DFT results

[r2SCAN meta-GGA] C3 Sc2 Si3 W4 in #12, (13-2) surface plane: specific surface energy = 1.6 J/m²
[r²SCANh] ZnTeO3 in Pnma: calculated VBM–CBM gap = 4.4 eV
[HSE06+D3] ScSb in F-43m: static dielectric constant κ = 11
[r²SCAN+rVV10] Al1 Ga1 In2 Si1 Te4 in #164: shear modulus = 17 GPa, Young's modulus = 42 GPa
[r²SCAN+rVV10] Bi4 S1 Se5 in #11: formation enthalpy = -0.4 eV atom⁻¹
[r2SCAN meta-GGA] Ti2SiN in P63/mmc: energy relative to competing phases = 59 meV atom⁻¹, electronic DOS g(EF) = 0.32 per eV per atom
[r2SCAN meta-GGA] Bi14 O24 S1 in #8, (20-1) surface plane: specific surface energy = 0.3 J/m²
[HSE06 hybrid DFT] (NO)(AsF6) in P1: calculated VBM–CBM gap = 5.1 eV
[HSE06 hybrid DFT] TiSiO4 in Cmcm: calculated VBM–CBM gap = 3.4 eV
[r2SCAN meta-GGA] Mg1 Mo1 O4 in #12: clamped-ion dielectric permittivity ε(∞) = 2.43, lowest zone-centre optical mode frequency = -28 cm⁻¹, frequency of the highest optical mode at the Γ point (LO–TO splitting included) = 1018 cm⁻¹
[HSE06 hybrid DFT] Hf1 N2 Sn1 in #166: calculated VBM–CBM gap = 0.1 eV
[r²SCAN+rVV10] rock-salt InSe: plasma energy (minimum over polarisation directions) = 6.66 eV, ratio of the second-largest to the largest principal plasma energy = 1, α_sol (flat surface) = 36 %, luminous transmittance in daylight (200 nm film) = 33 %, plasmonic quality factor −ε1/ε2 at 555 nm = 0.00, reflectivity R(λ = 555 nm) = 15 %
[Boltzmann equation in r²SCAN] Ge1 O5 Sc2 in #15: fractional contribution of intermode tunnelling to κph at room temperature from the phonon Boltzmann equation in r2SCAN = 7.96 %, r2SCAN Boltzmann-equation mean phonon linewidth relative to frequency at room temperature = 1.25 %
[MPB, on r²SCAN with the gap of G0W0@r²SCAN] δ-BiB3O6, gap: G0W0: short-wavelength limit of anomalous group-velocity dispersion in a waveguide = 549 nm
[r2SCAN meta-GGA] Ba2 Cu1 Te4 in #115, wavelength: 633, thickness: 10: absolute reflectance anisotropy between polarizations at 633 nm = 38 points, CIELAB a* − b* = 21
[r2SCAN meta-GGA] Cu3 Ga1 Zn2 in #164: crystal density = 8.57 g/cm3, energy relative to competing phases = 22 meV atom⁻¹, cohesive energy (E_coh) = 3.01 eV atom⁻¹, electronic DOS g(EF) = 0.20 per eV per atom
[r2SCAN meta-GGA] Ge3 Ir3 Nb1 Ta1 V1 in #44: bulk modulus = 207 GPa
[r2SCAN meta-GGA] N4 Nb1 Ta3 in #187, (21-30) surface plane: specific surface energy = 3.2 J/m²
[phonons at Γ and the response to a field (r²SCAN+rVV10)] In1 Lu1 S2 in #166, temperature: 300, bands: hse06, carriers: electrons, doping: 19: DC dielectric constant specified in the AMSET settings = 42.2, effective polar optical phonon energy ħω_po = 23 meV
[r2SCAN meta-GGA] Au4 Sc3 Zr1 in #229: crystal density = 10.75 g/cm3, energy relative to competing phases = 38 meV atom⁻¹, cohesive energy (E_coh) = 4.69 eV atom⁻¹, electronic DOS g(EF) = 0.69 per eV per atom
[HSE06 hybrid DFT] zinc-blende CdS: calculated Eg (direct) = 2.10 eV, calculated SOC-corrected band gap = 2.07 eV, crystal density = 4.70 g/cm3, energy relative to competing phases = -429 meV atom⁻¹; vs experiment: band gap = 2.41 eV (cubic), band gap = 2.5 eV (cubic, direct), density = 4.82 g/cm³ (cubic)
[r²SCAN with independent particles and r²SCANh's gap, where absorption reaches 1 per μm] HgZn3Si4As8 in P-4, gap: own, wavelength: 589, thickness: 500: photon energy at which the absorption coefficient reaches 1 μm⁻¹ = 1.95 eV
[Ziman's formula (on r²SCAN's electron-phonon coupling, with PBEsol's spin-orbit correction)] B4 Ti1 W3 in #25, spin-orbit: if heavy: (1/ρ)(dρ/dT) of the phonon-limited resistivity at room temperature in r2SCAN with any SOC correction = 0.432 % per K
[r2SCAN meta-GGA] Cu3 Mn1 in #221, (111) surface plane: specific surface energy = 1.4 J/m²
[HSE06 hybrid DFT] Ba3 Ge1 O4 in #31: calculated VBM–CBM gap = 3.5 eV
[r2SCAN meta-GGA] BiHfVO6 in P21212: crystal density = 7.68 g/cm3, energy relative to competing phases = 30 meV atom⁻¹, cohesive energy (E_coh) = 6.02 eV atom⁻¹
[r²SCAN+rVV10] Ag1 As1 Se2 in #148: bulk modulus = 32 GPa
[r²SCANh] HgZnSi2As3P in Pc (remark: without LO-TO splitting): highest optical phonon frequency at Γ = 484 cm⁻¹
[r²SCAN+rVV10] Cd9 Ga4 Te11 in #25: average volume per atom = 33 Å³/atom
[r2SCAN meta-GGA] InGa3Bi3As in R3m: magnetic moment per atom = 0.0 μB/atom
[r2SCAN meta-GGA] Li1 O3 V1 in #161: calculated VBM–CBM gap = 2.7 eV; vs experiment: Li1 O3 V1 (C2/c): band gap = 3.1 eV (powder, 295 K, diffuse reflectance)
[r²SCAN+rVV10] Na2Sn2Br3Cl3 in R3, (11-26) surface: specific surface energy = 0.2 J/m²